compound, symmetry, system, method, remark, static εr, measured
cubic HfO2, -, at 4 GPa, PBEsol, -, 33, "HfO2 (Fm-3m) at ambient pressure: static permittivity 22 (single crystal, 298 K, stabilized with 15% yttria)"
HfGeO4, P-421m, "biaxial ε∥ = -1.2%, (001) plane", PBEsol, -, 27, -
GaAl2B2N5, R3m, uniaxial strain ε = -1.2% along [0001], PBE, -, 11, -
K2AuAs, Cmcm, "biaxial ε∥ = +1%, (001) plane", PBEsol, doubtful, 14, -
willemite-II Si3N4, I-43d, uniaxial strain ε = +2% along [001], PBE, -, 9, unstrained Si3N4 (amorphous): static permittivity 7 (low-frequency)
rutile-type SiO2, -, uniaxial strain ε = +1.2% along [110], PBEsol, -, 11, "unstrained SiO2 (amorphous, fused quartz): static permittivity 3.78 (at 1 kHz)"
ordered AlP0.2As0.8, R3m, +1% biaxial (0001) strain at constant perpendicular cell length, PBEsol, -, 12, -
rock-salt RbCl, -, -, PBE, -, 6, static permittivity 4.92 (NaCl type)
CsNaTe, P4/nmm, -, PBEsol, -, 9, -
MoSeTe, R3m, -, PBE+D3(BJ), -, 18, -
calcite-type LuBO3, -, using the InBO3 cell parameters, PBE, -, 14, -
TiSiN2O, P21, -, PBE, -, 9, -
AlAs, -, "biaxial ε∥ = -1.5%, (001) plane", PBE, -, 11, "unstrained AlAs (F-43m): static permittivity 10.06 (300 K, derived from the measured refractive index)"
LiHS, Pmc21, uniaxial strain ε = -1% along [010], PBEsol, -, 5, -
ScGaAl2N4, Pm, +1.6% biaxial strain in the (001) plane, PBE, -, 11, -
alpha-Ga2O3, -, "biaxial ε∥ = +2.4%, (0001) plane", r²SCAN, -, 16, "Ga2O3 (alpha, corundum, R-3c): static permittivity 18.01 (film, along c, 300 K, infrared ellipsometry with LST relation)"
ordered Mg0.75Zn0.25O, Pm-3m, shear strain of +0.75% between the [001] and [110] directions, r²SCAN, -, 12, -
ScGaAlN3, I4mm, -, PBEsol, doubtful, 64, -
GeC, P3m1, "biaxial ε∥ = -4.5%, (0001) plane", r²SCAN, -, 10, -
MgZnO2, R3m, at 2 GPa, PBEsol, -, 7, -
Cd3BeS2Se2, Cmm2, -, PBEsol, doubtful, 10, -
rhombohedral KNbO3, -, -, PBEsol, -, 45, "KNbO3 (Amm2): static permittivity 1000 (single crystal, component paired with r42)"
RbAgS, P4/nmm, -, PBEsol, doubtful, 16, -
Li2SrTa2O7, I4/mmm, -, PBEsol, -, 51, "Li2SrTa2O7 (Cmcm): static permittivity 24.2 (powder, microwave dielectric measurement)"
rutile GeO2, -, "biaxial ε∥ = +0.75%, (001) plane", PBE, doubtful, 16, "unstrained GeO2 (P42/mnm): static permittivity 14.5 (single crystal, in the basal plane, infrared reflectance)"
ordered Hg0.5Mg0.5S, P3m1, uniaxial strain ε = +2% along [0001], PBE, doubtful, 13, -
zinc-blende GaN, -, "biaxial ε∥ = +1%, (001) plane", PBEsol, -, 11, "unstrained GaN (zincblende, F-43m): static permittivity 9.4 (300 K)"
ordered Al0.5Ga0.5N, P4/mmm, uniaxial strain ε = +0.5% along [110], r²SCAN, -, 30, -
BiSeCl, Pnma, at 4.5 GPa, PBE, -, 24, -
GeSnO4, Cmmm, -, PBEsol, doubtful, 14, -
B4 MgO, -, -, PBEsol, -, 6, "MgO (phase not stated): static permittivity 9.6 (single crystal, 77 K)"
LiSbTe2, R-3m, -, PBEsol, doubtful, 99, -